First-principles data

DFT-PBE predicts that samarium iron molybdenum germanide (Sm₂Fe₂MoGe₄) (space group P2₁/c, No. 14) has a cell parameter a of 6.980 Å, a lattice constant b of 6.999 Å, a c of 7.002 Å and a β (conventional cell) of 110.6 degrees. DFT-PBE gives Co5Pd3 (space group P-6m2) (+1% uniaxial strain along [0001]) a cell parameter a of 2.633 Å, a c of 17.05 Å, a crystal density of 9.962 g/cm3, a mean distance to the closest neighbouring atom of 2.533 Å, a distance from cobalt to the closest atom in its first coordination shell of 2.467 Å and a d_max from Co to its first coordination shell of 2.635 Å. DFT-PBE gives tetragonal SrRuO₃ (space group I4/mcm, No. 140) (+2% strain applied along the [110] axis) a cell parameter a of 5.607 Å, a c of 7.991 Å, a crystal density of 6.259 g/cm3, a mean distance to the closest neighbouring atom of 2.118 Å, a distance from oxygen to the closest atom in its first coordination shell of 1.993 Å and a d_max from O to its first coordination shell of 2.035 Å. Experimentally, unstrained SrRuO3 (orthorhombic, Pnma) has a density of 6.484 g/cm³. DFT-PBEsol predicts that rubidium yttrium telluride (RbYTe₂) (space group P6₃/mmc, No. 194) has a cell parameter a of 4.438 Å, a c of 16.84 Å, a crystal density of 4.968 g/cm3 and a mean distance to the closest neighbouring atom of 3.202 Å. In experiments on it, a = 4.43, c = 17.29 Å. DFT-PBE predicts that a sheet of InSbSTe₂ has a cell parameter a of 4.196 Å, a mean distance to the closest neighbouring atom of 2.865 Å and a vertical distance between the top and bottom atoms of 6.827 Å. DFT-PBEsol gives zinc thallium gallium oxide (ZnTlGaO₄) (space group R3m, No. 160) a cell parameter a of 3.385 Å, a c of 25.98 Å, a crystal density of 7.799 g/cm3, a mean distance to the closest neighbouring atom of 1.999 Å, a distance from gallium to the closest atom in its first coordination shell of 1.934 Å and a d_max from Ga to its first coordination shell of 1.961 Å. DFT-PBEsol gives Ti₂NiAl₅ intermetallic (space group P2, No. 3) a cell parameter a of 4.743 Å, a lattice constant b of 5.542 Å, a c of 4.801 Å, a crystal density of 3.993 g/cm3, a mean distance to the closest neighbouring atom of 2.668 Å and a β (conventional cell) of 107.5 degrees. r2SCAN+D3(BJ) predicts that Sb₆Se₂Te₇ (space group C2/m, No. 12) has a cell parameter a of 7.305 Å, a lattice constant b of 12.68 Å, a c of 10.48 Å, a crystal density of 6.249 g/cm3, a mean distance to the closest neighbouring atom of 2.918 Å and a β (conventional cell) of 102.7 degrees.